Calculated properties

Crystal & Symmetry & System & Functional & Calculated energy gap [eV] & measured \\
\hline
Sc4Se3SCl4 & Fmm2 & -1% biaxial strain in the (001) plane & LDA & 1.24 & - \\
SnSe2 (stannic selenide) & R-3m & external pressure of 3 GPa & vdW-DF3-opt1 & 0.00 & SnSe2 (trigonal, P-3m1) at ambient pressure: band gap 0.97 eV (indirect) \\
cadmium lead telluride CdPbTe2 & R-3m & - & LDA & 0.00 & - \\
ZnO (zinc monoxide) & I4/m & - & HSE06 & 2.78 & ZnO (hexagonal): band gap 3.3 eV (298 K, direct, approximate) \\
Pt-Sn compound PtSn & Pnma & - & HSE06 & 0.00 & PtSn (B8_1, P63/mmc): band gap 0 eV (a metal, no gap) \\
Ba2CaV2O8 & R-3m & - & DD-r2SCANH & 6.78 & - \\
zinc-blende gallium mononitride & - & (110) in-plane biaxial strain of -1.2% & r²SCAN & 2.23 & unstrained GaN (zincblende, F-43m): band gap 3.24 eV (300 K, direct) \\
MgTiSiO5 & Cc & - & HSE06 & 4.72 & - \\
Ga3BNAs3 & Cm & - & HSE06 & 0.00 & - \\
β′-molybdic oxide & - & (001) in-plane biaxial strain of +1% & HSE06 & 2.37 & unstrained MoO3 (orthorhombic alpha-MoO3, Pnma): band gap 3.2 eV \\
chalcopyrite magnesium germanium diarsenide & - & - & HSEsol & 1.58 & - \\
lanthanum yttrium antimonide LaYSb & P4/nmm & - & LDA & 0.00 & - \\
Ta-Al compound TaAl & Cmcm & - & HSE06 & 0.00 & TaAl (phase not stated): band gap 0 eV (metallic, no gap) \\
ordered ZnGe0.5Si0.5N2 & I-42m & - & HSE06 & 3.22 & - \\
Sc-Ti-Pt compound ScTiPt2 & P4/mmm & - & r²SCAN & 0.00 & - \\
TiMo3Si2C6 & P3m1 & uniaxial [0001] strain of +1.5%, laterally clamped & r2SCAN+rVV10 & 0.00 & - \\
yttrium tungsten nitride YWN3 & P21/m & - & DD-RSH-CAM & 2.68 & - \\
ordered Ta0.5Nb0.5W2 & Cmm2 & - & r²SCAN & 0.00 & - \\
HfO2 & P42/nmc & - & MN15 & 7.83 & HfO2 (phase not stated): band gap 5.6 eV \\
AlB2PAs2 & Imm2 & external pressure of 15 GPa & HSE06 & 1.01 & - \\
MgGeN2 & I-42d & -2.4% biaxial strain in the (110) plane & HSE06 & 4.15 & MgGeN2 (Pna21): band gap 4.28 eV (film, optical transmittance) \\
PdP2O6 & Pmna & +3% uniaxial strain along [100], other dimensions held & r²SCAN & 2.05 & - \\
Ti2WC2 & R3m & - & r2SCAN+SOC & 0.00 & - \\
Ti-V-Mo compound TiV2Mo & Fm-3m & - & rSCAN & 0.00 & - \\
ordered Ga0.2Al0.8As0.6Sb0.4 & R3m & - & rVV10 & 0.38 & - \\
Sr3AsBr3 & Pm-3m & - & HSE06 & 2.30 & - \\
magnesium hafnium fluoride MgHfF6 & R-3 & in the unit cell of MgTiF6 & revPBE0+SOC & 10.92 & - \\
ordered Sn0.5Ge0.5O2 & I-4m2 & external pressure of 5 GPa & LDA & 1.49 & - \\
gallium niobium fluoride GaNbF6 & Fm-3m & - & GW (G0W0 from HSE06) & 8.02 & - \\
Ca-Cu-Ag compound Ca10CuAg & I4/mmm & (110) in-plane biaxial strain of -1.2% & HSE06 & 0.00 & - \\
ordered LiIn0.5Ga0.5SeTe & C2 & - & HSE06 & 2.53 & - \\
ordered Mg0.5Zn0.5O & P-4m2 & (001) in-plane biaxial strain of +1% & HSE06 & 3.46 & Mg0.5Zn0.5O (alloy, P63mc): band gap 4.5 eV (film) \\